Al2Mg3O6 (R3m, #160) / MACE-MPA-0 (machine-learned potential) / enthalpy of formation -2.85 eV/atom
BaAg2GeSSe3 (P1) / BEEF-vdW / CBM effective mass 0.21 mₑ
Tl2PdIr2FeTi2 (P-4m2, #115) / PET-OMat-S (machine-learned potential) / softest optical mode frequency at q = 0 (negative if unstable) 70.40 1/cm
CaSiP2O8 (C2/c, #15), -1.2% strain applied along the [001] axis / r2SCAN / largest P–ligand distance in the first coordination shell 1.554 Å / average lateral strain 0.221 %
MgPo (F-43m, #216) / LDA / V/N 35.9 Å3/atom
Cu4EuP3 (P4/mmm, #123) / HSE06 / N(E) within ~0.2 eV of E_F 0.216 states/eV per atom / spin polarization near the Fermi level -1.48 % / Hill-averaged shear modulus G_H 58.49 GPa / isotropic Young's modulus in the Voigt–Reuss–Hill (VRH) scheme 146.6 GPa / second-order elastic constant C11 184.5 GPa / second-order elastic constant C12 39.14 GPa
Ti6VAl5 (P2/m) / r2SCAN / N(E) within ~0.4 eV of E_F 0.864 states/eV per atom
BAs (P42/mnm, #136) / r2SCAN / V/N 14.5 Å3/atom; vs measured: BAs (F-43m): volume = 13.63 Å³/atom (diffraction)